Computed values

At the r2SCAN meta-GGA level, strontium telluride (space group P63/mmc) (under 3 GPa pressure) shows a lowest optical phonon at the zone centre (negative if imaginary) of 90.04 cm⁻¹.
According to AM05, A15-type V3Ge has a lowest optical phonon at the zone centre (negative if imaginary) of 145.6 cm⁻¹.
At the r2SCAN meta-GGA level, tellurium dioxide (space group Fdd2) (+2% uniaxial deformation along [010]) shows an energy relative to the unstrained cell of 2.156 meV/atom and a uniaxial stress, positive in tension of 2.287 GPa.
At the OFR2 level, CaMgLaGa (space group F-43m) shows an energy of formation of -0.3 eV/atom.
At the SevenNet-0+D3(BJ) (machine-learned potential) level, LaPbS2Cl (space group P21/m) shows an energy of formation of -1.6 eV/atom.
At the rVV10 level, MgPb4Te2S2Se (space group C2/m) (remark: doubtful: it includes the strain energy of another functional's geometry) shows an energy of formation of -0.6 eV/atom.
According to r2SCAN meta-GGA, SrAg2In (space group F-43m) has a density of states within about 0.2 eV of the Fermi level of 0.584 states/eV per atom, a Drude plasma energy (mean over directions) of 5.391 eV and a resistivity times mean free path, ρλ (mean over directions) of 12.28 10⁻¹⁶ Ω m².
At the PBEsol+D3 level, rocksalt magnesium selenide shows a volume of 20 Å³/atom.
According to HSE12s, TiPdPtGa (space group F-43m) (on the lattice of TiPdNiGa) (remark: without LO-TO splitting) has a top optical phonon of 264 cm-1.
According to r2SCAN+rVV10, A15 trichromium silicide has a volume of 11 Å³/atom. When Cr3Si (Pm-3n) is measured, the volume is 11.81 Å³/atom (diffraction).
According to DFT (PBEsol), ScZrN2 (space group C2/m) has a volume of 11 Å³/atom.
According to HSE06 hybrid DFT, ordered CoS0.5Te0.5 (space group P-4m2) (remark: without LO-TO splitting) has a top optical phonon of 513 cm-1.